Calculated properties

| Crystal | Space group | Theory | Volume [Å³ per atom] | lab value |
|---|---|---|---|---|
| cubic In6CdAs4Se4 | #216 | r2SCAN+rVV10 | 29.1 | - |
| orthorhombic Nb2MgO4 | #58 | r2SCAN+U | 11.2 | - |
| trigonal Si6As8Se3 | #157 | r2SCAN+D4 | 24.2 | - |
| tetragonal BeMgC | #129 | r2SCAN+rVV10 | 9.0 | - |
| LaOSe | I41/acd | r²SCAN | 21.0 | - |
| monoclinic Bi3SbAs2 | #8 | r²SCAN | 30.8 | - |
| tetragonal GaBi2O6 | #136 | r²SCAN | 12.9 | - |
| rock-salt MgTe | - | HSEsol | 25.6 | MgTe (P63mc): volume 32.42 Å³/atom (diffraction) |
| trigonal Re2BaO8 | #157 | r²SCAN | 16.4 | - |
| orthorhombic Hf4Sb5Te3 | #25 | r²SCAN | 25.2 | - |
| rhombohedral BiSn | #160 | HSE | 37.7 | - |
| CdZn5Se3S3 | Pmm2 | HSE | 22.4 | - |
| C49 HfSi2 | - | r²SCAN | 16.2 | volume 16.23 Å³/atom (diffraction) |
| monoclinic CuNaS2 | #12 | r²SCAN | 20.8 | - |
| K2MgV2O7 | P-421m | r2SCAN+U | 16.6 | K2MgV2O7 (P42/mnm): volume 16.62 Å³/atom (diffraction) |
| rhombohedral NiCdO3 | #148 | r2SCAN+U+rVV10 | 10.8 | - |